We ran HSE06@PBE on ordered Ge0.5Si0.5O2 in #13 ((001) plane strained biaxially by +1%) and found that its calculated energy gap is 4.6 eV. When TiFeCu2Se4 in #121 is calculated with DFT (LDA), the calculated energy gap is 0.0 eV. When ZrHfGe2O8 in #82 is calculated with HSE06@PBE, the calculated energy gap is 6.1 eV. When unstrained MnB2 (P6/mmm) is measured, the band gap is 0 eV (a metal, no gap). When manganese diboride in #191 ([11-20], [0001] shear strain component = +6.75%) is calculated with DFT-PBE (remark: not the ground state), the calculated energy gap is 0.0 eV. We ran SCAN on W4Re in R-3m and found that its calculated energy gap is 0.0 eV. In experiments on GeO2 (P42/mnm), the band gap is 4.68 eV (rutile). When rutile germanium(IV) oxide in #136 is calculated with HSEsol, the calculated energy gap is 3.5 eV. We ran MS2 on InAl2GaPAs3 in Pm (+1% biaxial strain in the (001) plane) and found that its calculated energy gap is 1.5 eV. We ran HSE06@PBE on Cs2AlGaS4 in C2 (-1.2% biaxial strain in the (001) plane) and found that its calculated energy gap is 4.3 eV. In experiments on unstrained KTaO3 (Pm-3m), the band gap is 3.6 eV (powder, diffuse reflectance absorption spectroscopy). We ran hybrid DFT (HSE06) on cubic potassium metatantalate (-3.6% (001) biaxial strain, out-of-plane dimension fixed) and found that its calculated energy gap is 3.2 eV. When As2GaN3 in #6 is calculated with DFT (r2SCAN), the calculated energy gap is 0.0 eV. We ran PBE0@PBE on MgCdZn8O10 in P3m1 and found that its calculated energy gap is 2.5 eV. We ran GW (G₀W₀@LDA) on CaH2O2 in P-3m1 (+0.75% biaxial strain in the (0001) plane) and found that its calculated energy gap is 6.9 eV. We ran r2SCAN+rVV10 on iron thiophosphate in #12 (remark: not the ground state) and found that its calculated energy gap is 0.9 eV. When RbCsFCl in #99 is calculated with vdW-DF-cx, the calculated energy gap is 5.0 eV. When RuCoTiSi6 in I4mm is calculated with DFT (r2SCAN), the calculated energy gap is 0.0 eV. In the lab, unstrained Si3N4 (Fd-3m) shows a band gap of 5.05 eV. When β-trisilicon tetranitride ((0001) plane strained biaxially by +2.4%) is calculated with DFT-PBE, the calculated energy gap is 4.2 eV.